First-principles data

At the r²SCAN level, ordered Mg0.5Zn1.5Cu (space group P6/mmm) shows a resistivity from phonons at 300 K (in the basal plane) of 12.25 μΩ cm, a resistivity from phonons at 300 K (along c) of 6.794 μΩ cm, an electron-phonon coupling constant λ of 0.389 and an electrons' mean free path at 300 K of 12.21 nm.

According to GGA-PBEsol, MoRu3 (space group I4/mmm) has a resistivity from phonons at 300 K (in the basal plane) of 13.78 μΩ cm, a resistivity from phonons at 300 K (along c) of 11.66 μΩ cm, an electron-phonon coupling constant λ of 0.641 and an electrons' mean free path at 300 K of 5.556 nm.

According to r²SCAN, ScZrAl (space group P4/nmm) has a resistivity from phonons at 300 K (in the basal plane) of 34.09 μΩ cm, a resistivity from phonons at 300 K (along c) of 109.8 μΩ cm, an electron-phonon coupling constant λ of 0.358 and an electrons' mean free path at 300 K of 4.287 nm.

According to GGA-PBEsol, TiZrCu (space group I4mm) has a resistivity from phonons at 300 K (in the basal plane) of 25.71 μΩ cm, a resistivity from phonons at 300 K (along c) of 29.82 μΩ cm, an electron-phonon coupling constant λ of 0.311 and an electrons' mean free path at 300 K of 6.279 nm.

At the r²SCAN level, BaCaZn (space group P4/mmm) shows a resistivity from phonons at 300 K (in the basal plane) of 27.81 μΩ cm, a resistivity from phonons at 300 K (along c) of 48.09 μΩ cm, an electron-phonon coupling constant λ of 0.359 and an electrons' mean free path at 300 K of 6.622 nm.

According to r²SCAN, Nb4MoAl (space group P4/mmm) has a resistivity from phonons at 300 K (in the basal plane) of 18.25 μΩ cm, a resistivity from phonons at 300 K (along c) of 45.86 μΩ cm, an electron-phonon coupling constant λ of 0.444 and an electrons' mean free path at 300 K of 6.494 nm.

According to r²SCAN, Ti4AuInN2 (space group P-6m2) has a resistivity from phonons at 300 K (in the basal plane) of 32.43 μΩ cm, a resistivity from phonons at 300 K (along c) of 66.86 μΩ cm, an electron-phonon coupling constant λ of 0.389 and an electrons' mean free path at 300 K of 4.989 nm.

According to r²SCAN, Ta6CN2 (space group P-31m) has a resistivity from phonons at 300 K (in the basal plane) of 34.70 μΩ cm, a resistivity from phonons at 300 K (along c) of 19.53 μΩ cm, an electron-phonon coupling constant λ of 0.370 and an electrons' mean free path at 300 K of 6.614 nm.

According to r²SCAN, Sc4In2CN (space group P-3m1) has a resistivity from phonons at 300 K (in the basal plane) of 18.59 μΩ cm, a resistivity from phonons at 300 K (along c) of 857.0 μΩ cm, an electron-phonon coupling constant λ of 0.373 and an electrons' mean free path at 300 K of 7.714 nm.

At the r²SCAN level, HfCd (space group P4/nmm) shows a resistivity from phonons at 300 K (in the basal plane) of 15.47 μΩ cm, a resistivity from phonons at 300 K (along c) of 22.70 μΩ cm, an electron-phonon coupling constant λ of 0.333 and an electrons' mean free path at 300 K of 11.96 nm.

According to GGA-PBEsol, LaCaSi4 (space group I-4m2) has a resistivity from phonons at 300 K (in the basal plane) of 24.35 μΩ cm, a resistivity from phonons at 300 K (along c) of 69.08 μΩ cm, an electron-phonon coupling constant λ of 0.485 and an electrons' mean free path at 300 K of 6.475 nm.

At the r²SCAN level, Zr2CO (space group R-3m) (+0.5% uniaxial strain along [0001]) shows a resistivity from phonons at 300 K (in the basal plane) of 13.11 μΩ cm, a resistivity from phonons at 300 K (along c) of 44.45 μΩ cm, an electron-phonon coupling constant λ of 0.476 and an electrons' mean free path at 300 K of 7.499 nm.

According to r²SCAN, SrZn2AlSi (space group I4mm) has a resistivity from phonons at 300 K (in the basal plane) of 12.40 μΩ cm, a resistivity from phonons at 300 K (along c) of 32.20 μΩ cm, an electron-phonon coupling constant λ of 0.290 and an electrons' mean free path at 300 K of 13.84 nm.

At the GGA-PBEsol level, IrPt (space group I41/amd) shows a resistivity from phonons at 300 K (in the basal plane) of 5.977 μΩ cm, a resistivity from phonons at 300 K (along c) of 11.87 μΩ cm, an electron-phonon coupling constant λ of 0.331 and an electrons' mean free path at 300 K of 8.583 nm.

At the r²SCAN level, MgNi2Ga (space group P4/mmm) shows a resistivity from phonons at 300 K (in the basal plane) of 7.970 μΩ cm, a resistivity from phonons at 300 K (along c) of 10.05 μΩ cm, an electron-phonon coupling constant λ of 0.339 and an electrons' mean free path at 300 K of 12.85 nm.

At the r²SCAN level, RuRhGa2 (space group P4/mmm) shows a resistivity from phonons at 300 K (in the basal plane) of 5.300 μΩ cm, a resistivity from phonons at 300 K (along c) of 6.332 μΩ cm, an electron-phonon coupling constant λ of 0.180 and an electrons' mean free path at 300 K of 22.31 nm.

At the r²SCAN level, YScSi (space group P4/nmm) shows a resistivity from phonons at 300 K (in the basal plane) of 73.01 μΩ cm, a resistivity from phonons at 300 K (along c) of 62.85 μΩ cm, an electron-phonon coupling constant λ of 0.301 and an electrons' mean free path at 300 K of 3.887 nm.

At the GGA-PBEsol level, Lu2N (space group P-3m1) (at the lattice parameters of Y2N) shows a resistivity from phonons at 300 K (in the basal plane) of 38.59 μΩ cm, a resistivity from phonons at 300 K (along c) of 67.71 μΩ cm, an electron-phonon coupling constant λ of 0.490 and an electrons' mean free path at 300 K of 3.366 nm.

According to r²SCAN, Y2Hf2GeSi (space group P4mm) has a resistivity from phonons at 300 K (in the basal plane) of 44.45 μΩ cm, a resistivity from phonons at 300 K (along c) of 139.9 μΩ cm, an electron-phonon coupling constant λ of 0.373 and an electrons' mean free path at 300 K of 4.232 nm.

According to r²SCAN, Sc2SeP (space group R3m) has a resistivity from phonons at 300 K (in the basal plane) of 24.78 μΩ cm, a resistivity from phonons at 300 K (along c) of 213.8 μΩ cm, an electron-phonon coupling constant λ of 0.296 and an electrons' mean free path at 300 K of 5.486 nm.

According to r²SCAN, tungsten monophosphide (space group P-6m2) has a resistivity from phonons at 300 K (in the basal plane) of 12.54 μΩ cm, a resistivity from phonons at 300 K (along c) of 7.548 μΩ cm, an electron-phonon coupling constant λ of 0.311 and an electrons' mean free path at 300 K of 10.64 nm. Experiment gives WP (Pnma) an electron–phonon coupling constant of 0.453 (single crystal, by McMillan's formula, McMillan formula). Experiment gives WP (orthorhombic MnP-type (B31), Pnma) a resistivity of 40 μΩ cm (single crystal, 295 K, four-probe resistivity).

At the r²SCAN level, Zr2GaC (space group R3m) (remark: doubtful: the cell's symmetry or starting geometry may have kept it from a lower structure) shows a resistivity from phonons at 300 K (in the basal plane) of 24.40 μΩ cm, a resistivity from phonons at 300 K (along c) of 168.5 μΩ cm, an electron-phonon coupling constant λ of 0.530 and an electrons' mean free path at 300 K of 6.772 nm.

According to r²SCAN, Pd5Mg (space group P-62m) has a resistivity from phonons at 300 K (in the basal plane) of 20.10 μΩ cm, a resistivity from phonons at 300 K (along c) of 24.50 μΩ cm, an electron-phonon coupling constant λ of 0.246 and an electrons' mean free path at 300 K of 8.174 nm.

At the r²SCAN level, Hf2CSb (space group R-3m) (at the lattice parameters of Ti2CSb) shows a resistivity from phonons at 300 K (in the basal plane) of 19.13 μΩ cm, a resistivity from phonons at 300 K (along c) of 44.65 μΩ cm, an electron-phonon coupling constant λ of 0.643 and an electrons' mean free path at 300 K of 4.699 nm.

According to r²SCAN, ScZrP2 (space group P4/mmm) has a resistivity from phonons at 300 K (in the basal plane) of 20.95 μΩ cm, a resistivity from phonons at 300 K (along c) of 15.77 μΩ cm, an electron-phonon coupling constant λ of 0.384 and an electrons' mean free path at 300 K of 7.767 nm.

At the GGA-PBEsol level, Zn3AlO4 (space group I-42m) shows a resistivity from phonons at 300 K (in the basal plane) of 27.18 μΩ cm, a resistivity from phonons at 300 K (along c) of 28.28 μΩ cm, an electron-phonon coupling constant λ of 0.377 and an electrons' mean free path at 300 K of 9.714 nm.

According to r²SCAN, TiAgZnGa (space group P4mm) has a resistivity from phonons at 300 K (in the basal plane) of 18.11 μΩ cm, a resistivity from phonons at 300 K (along c) of 18.03 μΩ cm, an electron-phonon coupling constant λ of 0.287 and an electrons' mean free path at 300 K of 8.345 nm.

According to GGA-PBEsol, Mg3In (space group P63/mmc) has a resistivity from phonons at 300 K (in the basal plane) of 9.186 μΩ cm, a resistivity from phonons at 300 K (along c) of 8.595 μΩ cm, an electron-phonon coupling constant λ of 0.420 and an electrons' mean free path at 300 K of 12.07 nm.

At the r²SCAN level, TaNb2Al (space group P4/mmm) shows a resistivity from phonons at 300 K (in the basal plane) of 31.86 μΩ cm, a resistivity from phonons at 300 K (along c) of 25.74 μΩ cm, an electron-phonon coupling constant λ of 0.424 and an electrons' mean free path at 300 K of 5.491 nm.

At the r²SCAN level, LaAgNiZn (space group R3m) shows a resistivity from phonons at 300 K (in the basal plane) of 20.91 μΩ cm, a resistivity from phonons at 300 K (along c) of 53.92 μΩ cm, an electron-phonon coupling constant λ of 0.441 and an electrons' mean free path at 300 K of 5.578 nm.

According to GGA-PBEsol, BaPd2Al3 (space group P6/mmm) (at the lattice parameters of BaCu2Al3) has a resistivity from phonons at 300 K (in the basal plane) of 48.93 μΩ cm, a resistivity from phonons at 300 K (along c) of 21.85 μΩ cm, an electron-phonon coupling constant λ of 1.019 and an electrons' mean free path at 300 K of 3.624 nm.

At the r²SCAN level, BaCd2AgSi (space group I4mm) shows a resistivity from phonons at 300 K (in the basal plane) of 23.55 μΩ cm, a resistivity from phonons at 300 K (along c) of 16.37 μΩ cm, an electron-phonon coupling constant λ of 0.350 and an electrons' mean free path at 300 K of 9.317 nm.